First-principles data

PET-OMat-S (machine-learned potential) run on YLu₃Ni₄Sb₄ (#215) finished: transverse speed of sound in a polycrystal = 2.672 km/s, elastic Debye temperature = 320.7 K
PET-MAD-S 1.6 (machine-learned potential) run on Al₅PAs₄ (#44) finished: lowest optical phonon at the zone centre (negative if imaginary) = 77.83 cm⁻¹
r²SCAN run on sulvanite-type Cu3TaS4 (P-43m) finished: theoretical band gap = 2.08 eV; vs experiment: band gap = 2.75 eV (powder, optical measurement)
PBE+D3 run on MgCuO₃ (#148) finished: largest spin moment on one atom = 0.396 μB
PBEsol run on L12 Fe₃Pd(111) surface (#221), 6.5 Å thick film finished: work function = 4.81 eV
PBE run on Na₂BaMgPNO₈ (#143) (remark: doubtful) finished: hole mass (harmonic mean over directions) = 3.245 m_e
LDA run on MgSn₃Se₄ (#221) finished: density of states within about 0.4 eV of the Fermi level = 0.089 states/eV per atom
PBE+D3(BJ) run on WMoS4 (Cm), sheet, 1 layer finished: electron affinity = 3.96 eV
PW91 run on GeSb₂Se₂Te₂ (#160), 2D form, 1-layer (remark: doubtful) finished: electron affinity = 5.14 eV
PBE run on NbSnS₄ (#12) (remark: doubtful: it includes the strain energy of another functional's geometry) finished: formation energy = -0.57 eV per atom
MACE-MPA-0 (machine-learned potential) run on Al2NP (P3m1), (11-20) surface, 3.4 Å film finished: surface energy = 0.62 J/m²
r²SCAN run on Ge4Si3 (R3m), neutral Ge vacancy (site 1 of 8), 42-atom cell, Ge-rich (remark: doubtful: it includes the strain energy of another functional's geometry) finished: formation energy = 3.07 eV
vdW-DF-C09 run on lanthanum tritelluride (#63), 2D form, 1-layer (remark: doubtful) finished: density of states within about 0.2 eV of the Fermi level = 0.258 states/eV per atom
r²SCAN run on D022 vanadium trialuminide, substitutional In impurity at the Al site (site 1 of 2), 1 in every 27 substituted finished: density of states within about 0.4 eV of the Fermi level = 0.210 states/eV per atom
PBE+D4 run on In₂GaP₃ (#1) finished: hole mass (harmonic mean over directions) = 0.151 m_e
PBE run on CuSn4 (Ccce) finished: volume = 25.0 Å³ per atom
LDA run on NbWTe₄ (#8), 2D form, 1-layer finished: work function = 5.18 eV
PBE run on potassium phosphide (#194), neutral missing K atom (9-fold site), 24 atoms per supercell finished: largest spin moment on one atom = 0.265 μB
PW91 run on KCuO (#139), neutral missing Cu atom, relative to the pure elements, supercell of 36 atoms (remark: doubtful: it includes the strain energy of another functional's geometry) finished: formation energy = 1.16 eV
PW91 run on delafossite copper indium oxide finished: theoretical band gap = 0.26 eV
PBEsol run on aluminum nitride (#225) finished: lattice constant a = 4.045 Å; vs experiment: a = 4.045 Å (powder)
PBEsol run on Laves phase CsBi2 (Fd-3m), neutral Cs vacancy, 24-atom cell (remark: doubtful) finished: density of states within about 0.4 eV of the Fermi level = 0.361 states/eV per atom
r²SCAN run on B20 CoSi (P213), neutral Si-on-Co antisite, 32-atom cell finished: mean outward shift of the defect site's first shell of neighbours = 0.021 Å, largest shift of a host atom = 0.147 Å
RPBE run on SnSiC₂(112̄0) surface (#186), 6.7 Å thick film (remark: doubtful: it includes the strain energy of another functional's geometry) finished: surface energy = 1.62 J/m²
LDA run on titanium disulfide, 2D form (remark: doubtful) finished: work function = 5.98 eV
PBE run on HfSnO₄(100) surface (#65), 10.3 Å thick film finished: mean distance to the nearest neighbour = 2.033 Å, distance between the film's outermost nuclei = 9.380 Å, shortest distance between two atoms = 1.969 Å
HSE06@PBE run on calcium plumbate (#55) finished: theoretical smallest direct gap = 2.806 eV
PBE run on hafnium titanate(100) surface (#119), 7.8 Å thick film finished: ionization energy = 6.84 eV
r²SCAN run on HfZrN₂ (#12) finished: density of states within about 0.2 eV of the Fermi level = 0.246 states/eV per atom
r²SCAN run on zinc blende mercury selenide(110) surface (#216), 19.9 Å thick film finished: ionization energy = 5.51 eV; vs experiment: HgSe (F-43m): ionisation energy = 5.8 eV (photoelectric threshold)
SevenNet-0 (machine-learned potential) run on baddeleyite-type hafnium oxide(010) surface, 10.4 Å thick film finished: surface energy = 2.30 J/m²
PBEsol run on Pb₅Se₃Te₂(100) surface (#12), 19.1 Å thick film finished: surface energy = 0.40 J/m²